Crystal, Space group, System, Functional, Remark, Atomic volume [Å³/atom], experiment
NbMoS4, R3m, at 1.5 GPa, rev-vdW-DF2, -, 17.8, -
Sr2CN2H2, P-3m1, -, B1WC, -, 16.5, -
W2TiS5Te, Cm, (001) plane strained biaxially by +0.5%, HSE06+D3, -, 19.9, -
RbTlSc2S4, P-6m2, -, HSE06 hybrid DFT, -, 23.8, -
Zr2GeP3, P-4m2, -, r2SCAN meta-GGA, -, 17.4, -
Hf4ZrTiN4O6, Cm, at 2 GPa, PET-MAD-S 1.6 (machine-learned potential), -, 13.5, -
Ta2MoSi5C8, R3m, -, PET-OMAD-S (machine-learned potential), -, 11.6, -
antiperovskite Ca3SnO, -, at 0.5 GPa, mBEEF, -, 22.8, Ca3SnO (Pm-3m) at ambient pressure: volume = 22.59 Å³/atom (diffraction)
Cu6In2BiSb, P-6m2, -, optPBE-vdW, -, 19.1, -
Al3N2As, I-4m2, -, r2SCAN meta-GGA, -, 13.7, -
Cd6InSb, I4/mmm, -, OFR2, -, 23.3, -
MgNbPt2, P4/mmm, -, PET-OMAD-S (machine-learned potential), -, 15.7, -
LaLi2Au3, P4/mmm, -, PBEsol+U, -, 18.2, -
Au4B, R-3m, -, r2SCAN meta-GGA, -, 16.3, -
MnNiSb2, P-3m1, -, GGA-PBEsol, not the ground state, 17.7, -
Y2CoIr2Pd, C2/m, -, HISS, not the ground state, 17.7, -